DFT results

Ca4Nd4Cu3Al2O16 in Cmcm, no. 63 was studied in r2SCAN linear response, where its Curie-Weiss temperature by linear response equals -307 K, its magnon speed by linear response equals 190.3 km/s and its mean-field Néel temperature by linear response equals 477 K.
Within r2SCAN+DMFT at 600 K with a fixed double counting, NiCuAu2 in P4/mmm, no. 123 (double counting: fixed, bands: r2scan, kelvin: 600) is found to have a magnetic ions' share of the states at the poorer edge of the gap by DMFT, taken as 0 if there is no gap or a wide band sets it of 0.00 %.
MgNiFeSnSe4 in Pmmn, no. 59 was studied in r2SCAN+rVV10, where its density equals 5.48 g/cm³, its energy above competing phases equals 94 meV/atom, its cohesive energy equals 3.82 eV/atom and its states at Fermi level equals 0.64 per eV per atom.
Within DFT-r2SCAN, Ta2O2N in P3, no. 143 is found to have a density of 11.80 g/cm³, an energy above competing phases of 109 meV/atom, a cohesive energy of 7.46 eV/atom and a states at Fermi level of 0.13 per eV per atom.
DyZr3N2 in P-3m1 was studied in DFT-r2SCAN, where its formation energy equals -1.29 eV per atom.
Within DFT-r2SCAN, Mn9Cu3Ga4 in P4/mmm is found to have a volume of 14.0 Å³ per atom.
Within DFT-r2SCAN, GdO2 in C2/m is found to have a density of 7.79 g/cm³, an energy above competing phases of -18 meV/atom and a cohesive energy of 6.36 eV/atom.
Ca3Zr4As3 in P4/nmm, no. 129 was studied in DFT-r2SCAN, where its density equals 5.04 g/cm³, its energy above competing phases equals 81 meV/atom, its cohesive energy equals 4.71 eV/atom and its states at Fermi level equals 0.38 per eV per atom.
CuRu3O12 in R3c was studied in r2SCAN+U (remark: the magnetic order is undecided), where its largest atomic moment equals 0.15 μB and its magnetisation equals 0.04 T.
Within r2SCAN+rVV10, the (210) facet of KNbMoO6 in P4_1, no. 76 (remark: perhaps lowered by a distortion) is found to have a surface energy of 0.66 J/m².
Ni2In2O5 in P-1, no. 2 was studied in r2SCAN+U, where its volume equals 11.3 Å³ per atom.
Within DFT-r2SCAN, Ge2C in P-1, no. 2 is found to have a formation energy of 0.06 eV per atom.
Within DFT-r2SCAN, Ti5NbC5 in C2/m, no. 12 is found to have a shear modulus of 167 GPa and a Young's modulus of 406 GPa.
Within r2SCANh, Cd2TaN3 in Cmc21 is found to have a computed least direct gap of 2.88 eV, a computed band gap with spin-orbit coupling of 2.18 eV, a density of 8.10 g/cm³ and an energy above competing phases of 133 meV/atom.
Within DFT-r2SCAN, VPd2 in Pnma, no. 62 is found to have a largest atomic moment of 1.91 μB, a magnetisation of 0.00 T, a size of the spin polarisation at Fermi level of 0.00 % and a lead of parallel spins over the best other order of -82 meV per magnetic atom.
Cu5GaO3S in P2_1/c, no. 14 was studied in r2SCAN+rVV10, where its density equals 6.17 g/cm³, its energy above competing phases equals 67 meV/atom and its cohesive energy equals 4.33 eV/atom.
Within DFT-r2SCAN, BaSr2Fe4Ru2Ge6 in I4/mmm, no. 139 is found to have a net magnetic moment of 0.00 μB per atom.
Within DFT-PBEsol, Lu3GaC in Pm-3m is found to have a shear modulus of 79.8 GPa and a Young's modulus of 187 GPa.
Within r2SCAN+DMFT at 600 K with a fixed double counting, paramagnetic, Co6Pd3C in Fmmm, no. 69 (double counting: fixed, bands: r2scan, kelvin: 600) is found to have a paramagnet's gap by DMFT of 0.0 eV.
Experiment gives Ni2Al3 (P-3m1) a formation enthalpy of -67.5 kcal/mol, or -0.585 eV/atom (298 K). Within DFT-r2SCAN, delta-Ni2Al3 in P-3m1, no. 164 is found to have a formation energy of -0.64 eV per atom.
Within r2SCAN+rVV10, AgAsSe3 in P21 is found to have a formation energy of 0.01 eV per atom.
Within r2SCAN+rVV10, Zn2TeSe in Pna2_1, no. 33 is found to have a bulk modulus of 59 GPa.
In the lab, Co2NbSn (Fm-3m) shows a volume of 14.56 Å³/atom (diffraction). Co2NbSn in I4/mmm, no. 139 was studied in DFT-PBEsol, where its volume equals 14.1 Å³ per atom.
Within r2SCAN+rVV10, GeW2S6 in P-1, no. 2 is found to have a net magnetic moment of 0.00 μB per atom.